Computed values

MACE-MPA-0 (machine-learned potential) predicts that Ti4RuPt (P4/mmm) (remark: without LO-TO splitting) has a highest phonon wavenumber at q = 0 (without LO–TO splitting) of 322 cm^-1.
PET-MAD-S 1.6 (machine-learned potential) predicts that Y2Ga2Si2N (I4/mmm) (remark: without LO-TO splitting) has a highest phonon wavenumber at q = 0 (without LO–TO splitting) of 543 cm^-1.
DFT-r2SCAN gives TaAu2 (P6/mmm) (remark: without LO-TO splitting) a highest phonon wavenumber at q = 0 (without LO–TO splitting) of 174 cm^-1.
MACE-MPA-0 (machine-learned potential) predicts that FeNi₆Ge (P4/mmm) (remark: without LO-TO splitting) has a highest phonon wavenumber at q = 0 (without LO–TO splitting) of 266 cm^-1.
DFT-PBEsol predicts that IrNi8 (I4/mmm) (remark: without LO-TO splitting) has a highest phonon wavenumber at q = 0 (without LO–TO splitting) of 287 cm^-1.
SevenNet-0 (machine-learned potential) gives RuAlO₃ (R-3) (remark: without LO-TO splitting) a highest phonon wavenumber at q = 0 (without LO–TO splitting) of 626 cm^-1.
DFT-r2SCAN gives Ge₃Sn₂Se₂Te₃ (C2/m) (remark: without LO-TO splitting) a highest phonon wavenumber at q = 0 (without LO–TO splitting) of 146 cm^-1.
PET-OMat-S (machine-learned potential) predicts that NbPt (Pnma) (remark: without LO-TO splitting) has a highest phonon wavenumber at q = 0 (without LO–TO splitting) of 220 cm^-1.
DFT-r2SCAN gives silicon(IV) oxide (P2₁/c) (remark: without LO-TO splitting) a highest phonon wavenumber at q = 0 (without LO–TO splitting) of 1265 cm^-1. In the lab, SiO2 (P42/mnm) shows a highest zone-centre phonon of 966.2 cm⁻¹ (Raman).
PET-OMat-S (machine-learned potential) gives Co6Pt2FeNi (Amm2) (remark: without LO-TO splitting) a highest phonon wavenumber at q = 0 (without LO–TO splitting) of 266 cm^-1.
rVV10 gives C₃S₈ (P-1) (under 3 GPa) (remark: without LO-TO splitting) a highest phonon wavenumber at q = 0 (without LO–TO splitting) of 1405 cm^-1.
DFT-r2SCAN gives Ba₃Al₂Ge₂ (Immm) (remark: without LO-TO splitting) a highest phonon wavenumber at q = 0 (without LO–TO splitting) of 360 cm^-1.
MACE-MPA-0 (machine-learned potential) gives TiTaFePt (F-43m) (remark: without LO-TO splitting) a highest phonon wavenumber at q = 0 (without LO–TO splitting) of 198 cm^-1.
PET-OMat-S (machine-learned potential) predicts that GdCoGe₃ (Pmn2₁) (remark: without LO-TO splitting) has a highest phonon wavenumber at q = 0 (without LO–TO splitting) of 312 cm^-1.
DFT-PBEsol predicts that VFe2Al (Fm-3m) (+1% biaxial strain in the (001) plane, other dimensions held) (remark: without LO-TO splitting) has a highest phonon wavenumber at q = 0 (without LO–TO splitting) of 382 cm^-1.
MACE-MPA-0 (machine-learned potential) gives Ba3CaPb2O9 (P-3m1) (remark: without LO-TO splitting) a highest phonon wavenumber at q = 0 (without LO–TO splitting) of 536 cm^-1.
DFT-PBEsol gives CsKPb₂As₂ (P3m1) (remark: without LO-TO splitting) a highest phonon wavenumber at q = 0 (without LO–TO splitting) of 180 cm^-1.
DFT-PBEsol predicts that CuSnSb₂ (I-42d) (remark: without LO-TO splitting) has a highest phonon wavenumber at q = 0 (without LO–TO splitting) of 213 cm^-1.
PET-OMat-S (machine-learned potential) gives Rb₅LiSbAs (R3m) (remark: without LO-TO splitting) a highest phonon wavenumber at q = 0 (without LO–TO splitting) of 442 cm^-1.
PET-MAD-S 1.6 (machine-learned potential) predicts that RbCaLuF₆ (P-6) (remark: without LO-TO splitting) has a highest phonon wavenumber at q = 0 (without LO–TO splitting) of 423 cm^-1.
PET-OMat-S (machine-learned potential) gives K2TiBr4I2 (C2/m) (remark: without LO-TO splitting) a highest phonon wavenumber at q = 0 (without LO–TO splitting) of 247 cm^-1.
DFT-PBEsol gives CsTaSb2O8 (C2/m) (remark: without LO-TO splitting) a highest phonon wavenumber at q = 0 (without LO–TO splitting) of 911 cm^-1.
rVV10 gives C₆H₈B₂Se₄ (P-1) (remark: without LO-TO splitting) a highest phonon wavenumber at q = 0 (without LO–TO splitting) of 3090 cm^-1.
MACE-MPA-0+D3(BJ) (machine-learned potential) predicts that SnPtSSe3 (Pm) (remark: without LO-TO splitting) has a highest phonon wavenumber at q = 0 (without LO–TO splitting) of 284 cm^-1.
EAM (force field) gives Fe₂Pt₃Ni₂ (R3m) (remark: without LO-TO splitting) a highest phonon wavenumber at q = 0 (without LO–TO splitting) of 275 cm^-1.
GFN1-xTB (tight binding) gives Nb₂WS₂Se₄ (P3m1) (remark: without LO-TO splitting) a highest phonon wavenumber at q = 0 (without LO–TO splitting) of 431 cm^-1.
rVV10 gives C₁₆H₁₂N₂O₈PtS₄ (P-1) (under 2 GPa) (remark: without LO-TO splitting) a highest phonon wavenumber at q = 0 (without LO–TO splitting) of 3172 cm^-1.
MACE-MPA-0 (machine-learned potential) predicts that La2HfN2S2 (I4/mmm) (remark: without LO-TO splitting) has a highest phonon wavenumber at q = 0 (without LO–TO splitting) of 531 cm^-1.
PET-OMat-S (machine-learned potential) gives ordered Sr₁.₅Ca₁.₅Zn (P2/m) (remark: without LO-TO splitting) a highest phonon wavenumber at q = 0 (without LO–TO splitting) of 157 cm^-1.
rigid-ion Morse (force field) predicts that CoZrO3 (R-3) (remark: without LO-TO splitting) has a highest phonon wavenumber at q = 0 (without LO–TO splitting) of 774 cm^-1.
DFT-PBEsol gives Sc₆IrCo₅ (Cmmm) (remark: without LO-TO splitting) a highest phonon wavenumber at q = 0 (without LO–TO splitting) of 330 cm^-1.
SevenNet-0 (machine-learned potential) gives PdNi₆Ag₃Sn₂ (P-3m1) (remark: without LO-TO splitting) a highest phonon wavenumber at q = 0 (without LO–TO splitting) of 199 cm^-1.